[SevenNet-0 (machine-learned potential)] GaAlNSb [Pmm2] (remark: doubtful: it relaxed to a cell whose proportions differ from the given one's by over 8%): E_form = -0.23 eV/atom
[LDA] tetragonal titanium dihydride (remark: doubtful: it includes the strain energy of another functional's geometry): E_form = -0.75 eV/atom [measured: formation enthalpy -144 kJ/mol (the most negative of five values that differ by 15%)]
[PBEsol] Ga3AlN4 [Cm]: E_form = -0.83 eV/atom
[SevenNet-l3i5 (machine-learned potential)] orthorhombic NiCo5HfGe6 [No. 35]: E_form = -0.35 eV/atom
[PET-OMat-S (machine-learned potential)] hexagonal WTiPS [No. 187]: E_form = -0.54 eV/atom
[PET-OMAD-S (machine-learned potential)] TiTaGe4 [F222]: E_form = -0.42 eV/atom
[PBEsol] tetragonal Al8Mn4Sc [No. 139]: E_form = -0.35 eV/atom
[SCAN] monoclinic Ge2Sb2Se2Te3 [No. 8] (remark: doubtful: it includes the strain energy of another functional's geometry): E_form = -0.08 eV/atom
[r2SCAN] Fe5Si3 [P63/mcm] (remark: doubtful: it includes the strain energy of another functional's geometry): E_form = -0.22 eV/atom [measured: formation enthalpy -245 kJ/mol, or -0.317 eV/atom (298 K)]
[PBEsol] orthorhombic TiHfSrSnO6 [No. 25]: E_form = -2.87 eV/atom
[rSCAN] NbTaV2Si4 [Pmmm] (remark: doubtful: it includes the strain energy of another functional's geometry): E_form = -0.26 eV/atom
[MACE-MPA-0 (machine-learned potential)] orthorhombic SnCu2Tl2S4 [No. 72]: E_form = -0.33 eV/atom
[PET-OMat-S (machine-learned potential)] cubic Laves phase Mn2Zr: E_form = -0.24 eV/atom [measured: Mn2Zr (P63/mmc): formation enthalpy -66.6 kJ/mol (high-temperature drop calorimetry)]
[PBE] tetragonal Co4V5As4 [No. 87]: E_form = -0.34 eV/atom
[MACE-MPA-0 (machine-learned potential)] alpha-gallia: E_form = -1.99 eV/atom [measured: Ga2O3 (C2/m): formation enthalpy -1080 kJ/mol (298 K)]
[MACE-MPA-0 (machine-learned potential)] monoclinic Ni2MoTiSi4 [No. 10]: E_form = -0.42 eV/atom
[PBEsol] monoclinic sodium ferrite (NaFeO2) [No. 12]: E_form = -1.43 eV/atom [measured: NaFeO2 (orthorhombic, Pna21): formation enthalpy -698.3 kJ/mol (298 K)]
[rev-vdW-DF2] monoclinic ordered SnTe1.5S0.5 [No. 8]: E_form = -0.17 eV/atom
[PBE] Nb8V2Ge7 [P-31m]: E_form = -0.44 eV/atom
[LDA] trigonal Al2Ga4N5P [No. 156]: E_form = -0.77 eV/atom
[LDA] tetragonal Ta2LaCeS2 [No. 99] (remark: doubtful: it includes the strain energy of another functional's geometry): E_form = -0.80 eV/atom
[PBE] molybdenum ditelluride (MoTe2), nanosheet: E_form = -0.20 eV/atom
[revPBE] orthorhombic CoPt5Si2Ge [No. 38] (remark: doubtful: it includes the strain energy of another functional's geometry): E_form = -0.44 eV/atom
[SevenNet-l3i5 (machine-learned potential)] rhombohedral ordered GaAs0.5Sb0.5 [No. 160]: E_form = -0.22 eV/atom